Simulation summary

| Crystal | Space group | Case | Theory | Remark | Result | experiment |
|---|---|---|---|---|---|---|
| LiInTe$_2$ | R3m, #160 | under biaxial strain of +2% in the (0001) plane | DFT (PBE) | doubtful: it includes the strain energy of another functional's geometry | E$_{strained}$ − E$_{unstrained}$ -2.473 meV/atom | - |
| SnO$_2$ | - | freestanding sheet, ε$_{yy}$ = +2%, other strain components zero, y in-plane and ⊥ shortest lattice vector | DFT (PBEsol) | - | ionization potential 8.30 eV | - |
| beta-Ag2Te | P21/c | +1.5% biaxial strain in the (001) plane, other dimensions held | DFT (LDA) | - | DOS near E$_F$ (about ±0.4 eV) 0.159 states/eV per atom | - |
| Ni$_3$Au | Imm2, #44 | under biaxial strain of +1% in the (010) plane | MACE-MPA-0 (machine-learned potential) | - | mean atomic volume 13.0 Å^3/atom | - |
| HgZnSSe | P4/mmm, #123 | - | DFT (r2SCAN) | - | mean atomic volume 20.2 Å^3/atom | - |
| YAlO3 | R32 | -3% uniaxial strain along [0001] | DFT (PBEsol) | - | strain averaged over the two transverse directions 0.785 % | - |
| ZrSi$_2$O$_6$ | C222, #21 | in the GeSi$_2$O$_6$ lattice | DFT (LDA) | - | harmonic mean of the directional hole effective masses 2.196 m_e | - |
| PbSnSTe | Amm2, #38 | - | rev-vdW-DF2 | - | computed min. direct gap 0.583 eV | - |
| Au$_2$In$_3$Sn | R$\bar{3}$m, #166 | R$\bar{3}$m-ordered, unlike-pair fraction 25% | PET-OMAD-S (machine-learned potential) | - | formation energy from the elements -0.22 eV per atom | - |
| Hg$_3$S$_2$Se | I$\bar{4}$m2, #119 | in the Cd$_3$S$_2$Se lattice | DFT (LDA) | doubtful | Hill shear modulus 13.35 GPa; Young's modulus (Voigt–Reuss–Hill average) 37.60 GPa; C$_{11}$ 93.26 GPa; C$_{12}$ 47.95 GPa; C$_{13}$ 62.92 GPa; C$_{33}$ 76.80 GPa | - |
| h-BN | P6$_3$/mmc, #194 | under uniaxial strain of -2% in the [1$\bar{1}$00] direction | DFT (r2SCAN) | doubtful: the cell may not be fully relaxed | computed min. direct gap 4.199 eV | BN (hexagonal (h-BN), P63/mmc): smallest direct gap 6.45 eV (film, doped, 300 K, photocurrent excitation spectroscopy) |
| ordered CuS$_{0.5}$Se$_{0.5}$ | P3m1, #156 | under biaxial strain of +1% in the (0001) plane | DFT (PBE) | - | DOS near E$_F$ (about ±0.4 eV) 0.334 states/eV per atom | - |
| Ga$_2$AlAs$_3$ | P3m1, #156 | - | PBEsol+D3 | - | incompressibility 73 GPa | - |
| H-LaBO$_3$ | P2$_1$/m, #11 | under uniaxial strain of +2% in the [001] direction | DFT (PBE) | - | cell length a 4.170 Å; lattice constant b 5.127 Å; c 6.557 Å; ρ 4.956 g cm⁻³; avg. NN distance r$_{NN}$ 1.589 Å; shortest O–neighbor distance in the first coordination shell 1.381 Å | LaBO3 (P21/m): a = 6.348, b = 5.084, c = 4.186 Å (diffraction, on the paper's own axes); unstrained LaBO3 (high-temperature monoclinic, P21/m): density 5.06 g/cm³ (directly measured density) |
| MgCdSn$_2$O$_6$ | R3, #146 | - | DFT (PBE) | - | formation energy from the elements -1.75 eV per atom | - |
| Ba$_2$SrZr$_3$O$_9$ | Amm2, #38 | in the Ba$_2$SrTi$_3$O$_9$ lattice | DFT (PBEsol) | - | harmonic mean of the directional hole effective masses 0.659 m_e | - |
| rhombohedral GeSe | - | - | DFT (PBEsol) | - | ρ 5.792 g cm⁻³; avg. NN distance r$_{NN}$ 2.669 Å; cell length a 3.916 Å; c 9.820 Å; mean Se-site bond distance (CN = 6) 2.797 Å | c = 10.01 Å (powder XRD); GeSe (orthorhombic, Pnma): density 5.6 g/cm³ (298 K) |
| Mg$_2$BiVN$_4$ | I$\bar{4}$m2, #119 | - | DFT (PBEsol) | - | ρ 6.822 g cm⁻³; avg. NN distance r$_{NN}$ 2.151 Å; cell length a 4.419 Å; c 9.089 Å; mean V-site bond distance (CN = 6) 2.155 Å | - |
| W$_2$MoS$_4$Se$_2$ | - | freestanding sheet, +1.5% in-plane biaxial strain | GFN1-xTB (tight binding) | - | E$_{strained}$ − E$_{unstrained}$ 5.103 meV/atom; average in-plane stress (tensile positive) 1.731 N/m | - |
| CaS$_3$ | Pmm2, #25 | pressure: 2 GPa | DFT (PBEsol) | - | avg. Fermi velocity v$_F$ 13.56 10⁵ m/s | - |
| K2TaNbO6 | R3m | -4.5% biaxial strain in the (11-20) plane | DFT (PBE) | - | E$_{strained}$ − E$_{unstrained}$ 55.85 meV/atom; direction-averaged in-plane stress σ$_{ip}$ (positive for tension) -16.71 GPa | - |
| In4Ga2P3As3 | Cm | +1.8% shear strain between [001] and [010] | HSE06+D3(BJ) | - | computed E$_g$ 1.00 eV | - |
| FeSi | Pm$\bar{3}$m, #221 | - | RPBE | - | avg. Fermi velocity v$_F$ 2.289 10⁵ m/s; structural energy difference relative to the P213 form 25.25 meV/atom | - |
| ordered MnSe$_{0.5}$Te$_{0.5}$ | R$\bar{3}$m, #166 | - | DFT (PBEsol) | - | total magnetic moment per atom 0.00 μ_B/atom | - |
| B2 MgAg | Pm-3m | - | DFT (PBEsol) | - | formation energy from the elements -0.25 eV per atom | formation enthalpy -9.2 kcal/mol (298 K) |
| Si2CGe | P3m1 | - | CHGNet 0.3.0 (machine-learned potential) | doubtful: it relaxed to a cell whose proportions differ from the given one's by over 8% | mean atomic volume 14.5 Å^3/atom | - |
| Zr$_3$Ag$_3$Hg$_2$ | Pmm2, #25 | - | DFT (r2SCAN) | - | formation energy from the elements 0.00 eV per atom | - |
| InSc$_3$O$_6$ | Cm, #8 | under biaxial strain of +1.2% in the (010) plane | DFT (PBE) | - | maximum distance from O to its first-shell neighbors 2.447 Å; strain perpendicular to the (010) plane -0.696 % | - |
| AsNbSe$_4$ | Cmmm, #65 | - | PET-OMat-S (machine-learned potential) | - | mean atomic volume 25.3 Å^3/atom | - |
| CaSrHf$_2$O$_6$ | P4/mmm, #123 | - | DFT (PBE) | - | electron band mass 0.48 m_e | - |
| MnCoPt | P3m1 | - | DFT (PBEsol) | - | DOS near E$_F$ (about ±0.2 eV) 1.335 states/eV per atom; avg. Fermi velocity v$_F$ 2.372 10⁵ m/s; spin polarization near E$_F$ 16.90 %; max. atomic spin moment m$_s$ 2.841 μ_B | - |
| double perovskite Ba$_2$ZnMoO$_6$ | - | - | hybrid DFT (HSE06) | - | computed E$_g$ 3.54 eV | - |